DFT results

1. Cd4 Hg1 Se1 Te4 (010) surface (No. 8), 9.1 Å thick film: TM conduction band minimum below the vacuum level 3.97 eV
2. Ca2 Ir1 Pt1 Sn4 (No. 38): BLYP density of states N(E) averaged over approximately EF ± 0.4 eV 0.431 states/eV per atom
3. Ca2 Cu1 Sb1 (No. 139): DFT-HSE06 (remark: doubtful: the gap is so narrow that the bands may be crossed or inverted) calculated energy band gap 0.05 eV
4. NaMnSi2O6 clinopyroxene (110) surface, 12.6 Å thick film: HISS max. atomic spin moment ms 3.505 μB
5. Ti2RhCuAl8 (P4/mmm), Hg substituting for Al (next to 5 Al, 2 Rh and 2 Ti), 1 in 16: BLYP density of states N(E) averaged over approximately EF ± 0.4 eV 0.525 states/eV per atom
6. Nb1 Ti1 (110) surface (No. 139), 4.9 Å thick film: vdW-DF2 (remark: doubtful: it includes the strain energy of another functional's geometry) surface energy γ 1.64 J m⁻²
7. NaScP2O7 (C2): DFT-HSE06 V/N 11.8 Å³ per atom; vs measured: NaScP2O7 (P21/c): volume 13.09 Å³/atom (293 K, diffraction)
8. Ir2 Nb3 Ti3 (No. 25), neutral iridium vacancy (site 1 of 2), 32-atom supercell, elemental reference states: optB88-vdW (remark: doubtful: it includes the strain energy of another functional's geometry) ΔEf 5.02 eV
9. In1 S1 Sb1 Te2 (No. 6), two-dimensional crystal, 1-layer: vdW-DF (remark: doubtful: it includes the strain energy of another functional's geometry) ΔEf -0.19 eV per atom
10. Ba2 Na1 O6 Ru1, (110) slab, ~12 Å thick, outermost O replaced by S: DFT-PBEsol ⟨dNN⟩ 2.102 Å, vertical height h between the lowest and highest atoms 12.95 Å, nearest-neighbour separation between a substitutional atom and the host film 2.411 Å
11. Ba1 Nb7 O9 (No. 123): r2SCAN+D3(BJ) density of states N(E) averaged over approximately EF ± 0.4 eV 0.247 states/eV per atom
12. Cs1 Li1 Mg1 S2 (No. 12), neutral cesium vacancy, 30-atom supercell, elemental reference states: DFT-PBEsol ΔEf 3.62 eV